Cs2Au2I3Cl3 in Fmm2 by PBE → volume per atom 39.3 Å³/atom
NiPd in P-3m1, No. 164 by PBE → mean density of states in a window of roughly ±0.2 eV centred on E_F 1.677 states/eV per atom, spin polarisation in the vicinity of the Fermi level -58.30 %, largest single-site spin moment (m_max) 0.762 Bohr magnetons
hexagonal NiSb by rSCAN → volume per atom 17.1 Å³/atom; vs experiment: volume = 17.28 Å³/atom (diffraction)
3R-MoS2 in R3m by r2SCAN+rVV10 → calculated minimum vertical band gap 1.812 eV